Calculated properties

AlB₅N₄P₂ [P3m1, #156] by GFN1-xTB (tight binding) => density of electronic states g(E) within roughly 0.4 eV on either side of the Fermi level 0.223 states/eV per atom
lithium metaborate [P2₁/c, #14] by PBEsol => effective mass of electrons 0.63 m₀
NbRh3 [Pm-3m] by PBEsol+SOC => density of electronic states g(E) within roughly 0.2 eV on either side of the Fermi level 0.557 states/eV per atom, average Fermi velocity 5.278 10⁵ m/s
V₃Ag₂S₆Te [P6̄2m, #189], +2.4% axial strain in the [11̄00] direction by PBEsol => density of electronic states g(E) within roughly 0.4 eV on either side of the Fermi level 0.444 states/eV per atom, strain energy per atom 4.161 meV per atom, uniaxial stress (tension positive) 3.250 GPa
zinc-blende cadmium telluride [F4̄3m, #216], -1% axial strain in the [111] direction by PBEsol (remark: without LO-TO splitting) => highest Γ-point phonon frequency 143 cm-1 [experimental value: unstrained CdTe (F-43m): highest zone-centre phonon = 141 cm⁻¹ (Raman scattering)]
ReMoS₂Te₂ [P3m1, #156] by rev-vdW-DF2 => V/N 21.4 Å^3/atom
ordered BaCuP₀.₅Sb₀.₅ [P6̄m2, #187], ε_biax = +3% in the (0001) plane by PBEsol => cell parameter a 4.478 Å, unit-cell edge length c 9.091 Å, ρ_calc 5.833 g/cm^3, average nearest-neighbor distance ⟨dNN⟩ 2.843 Å, minimum first-shell coordination distance d_min of Cu 2.585 Å, maximum first-shell Cu–neighbour separation r_max 2.585 Å
ZrHfSiO₆ [P3m1, #156] by PBE => ρ_calc 7.165 g/cm^3, average nearest-neighbor distance ⟨dNN⟩ 2.008 Å, cell parameter a 3.586 Å, unit-cell edge length c 8.193 Å, average distance from the Si site to its 8 nearest neighbors 2.040 Å
Ga5As4Sb [R3m] by PBE => V/N 25.0 Å^3/atom
CoPtFe₃ [P4mm, #99] by MACE-MPA-0 (machine-learned potential) => lowest q = 0 optical phonon frequency ν_opt (minus sign if imaginary) 59.19 cm-1
ordered KCl₀.₅Br₀.₅ [R3̄m, #166], ε_biax = +0.75% in the (0001) plane by PET-OMat-S (machine-learned potential) => strain energy per atom 0.291 meV per atom, avg. in-plane stress (+ = tension) 0.176 GPa
AlGa₅Sb₆ [P3m1, #156] by SevenNet-0+D3(BJ) (machine-learned potential) => V/N 28.8 Å^3/atom
GaTaCSn [P3m1], at 1.5 GPa by SevenNet-0 (machine-learned potential) => V/N 17.6 Å^3/atom
Cu₅Pt₃ [P2/m, #10] by LDA => density of electronic states g(E) within roughly 0.2 eV on either side of the Fermi level 0.558 states/eV per atom
Sn2GaTaO6 [P4/mmm] by PBE (remark: doubtful) => effective mass of electrons 0.43 m₀
zinc germanium nitride [P6̄m2, #187] by LDA => V/N 12.3 Å^3/atom [experimental value: ZnGeN2 (Pna21): volume = 11.40 Å³/atom (diffraction)]
ReMoTe₄ [P6̄m2, #187] by r2SCAN => DOS(EF) 0.360 states/eV per atom, spin polarisation in the vicinity of the Fermi level 81.30 %, largest on-site spin moment 0.849 μB
Mn₂Na₃SbO₆ [C2/m, #12] by PBE+U => enthalpy of formation -2.04 eV atom⁻¹
ordered Hf₀.₅Zr₀.₅N [P4/mmm, #123] by PBEsol (remark: doubtful: it includes the strain energy of another functional's geometry) => enthalpy of formation -1.95 eV atom⁻¹
ordered Ta₀.₅Nb₀.₅P [Imm2, #44] by PET-MAD-S 1.6 (machine-learned potential) => isotropic shear modulus μ (Hill approximation) 97.95 GPa, isotropic Young's modulus in the Voigt–Reuss–Hill (VRH) scheme 246.4 GPa, VRH Poisson's ratio 0.258, polycrystalline longitudinal sound velocity 5.845 km s⁻¹, polycrystalline transverse sound velocity 3.338 km s⁻¹, elastic Debye temperature θD 439.6 K
MnTiSr₂O₆ [Fm3̄m, #225], strained +5.4% in shear between [001] and [110] by mBJ => total magnetic moment per atom 0.30 μB per atom
magnesium metastannate [R32, #155] by HSE06@PBE => theoretical min. direct gap 3.862 eV
ordered Ga₀.₄Al₀.₆P₀.₄As₀.₆ [Cm, #8] by HSE06@PBE => theoretical min. direct gap 2.175 eV
1T-hafnium diselenide [P3̄m1, #164] by PET-MAD-S 1.6+D3(BJ) (machine-learned potential) (remark: without LO-TO splitting) => highest Γ-point phonon frequency 229 cm-1
Zn2Hg2SeTe3 [Pm] by SevenNet-0 (machine-learned potential) => incompressibility 40 GPa
Be4Se3S [P-43m] by PET-OMat-S (machine-learned potential) => V/N 16.6 Å^3/atom
Pd₂Co₂RuSi₁₀ [I4mm, #107], at 12 GPa by PBEsol => cell parameter a 3.710 Å, unit-cell edge length c 29.02 Å, ρ_calc 5.925 g/cm^3, average nearest-neighbor distance ⟨dNN⟩ 2.320 Å, average distance from the Pd site to its 8 nearest neighbors 2.436 Å
willemite-II silicon nitride by HSE06@PBE => theoretical bandgap energy 5.50 eV [experimental value: Si3N4 (amorphous): band gap = 5.0 eV (stoichiometric)]
ordered In₀.₅Al₀.₅N [Pmn2₁, #31], +3% (001) biaxial strain, out-of-plane dimension fixed by PBE+D3(BJ) => effective mass of electrons 0.15 m₀
ordered In₀.₅Ga₀.₅AlO₃ [R3, #146], ε_biax = -1% in the (101̄0) plane by PBE (remark: doubtful) => hole conductivity effective mass (directional harmonic mean) 1.886 m₀
Hf₃GeO₈ [Cm, #8] by SevenNet-0 (machine-learned potential) => enthalpy of formation -3.05 eV atom⁻¹
W₃V₂C₂N₃ [Pm, #6], ε_biax = -1.5% in the (001) plane by LDA => maximum first-shell W–neighbour separation r_max 2.142 Å, perpendicular strain ε⊥ along the (001) normal 0.848 %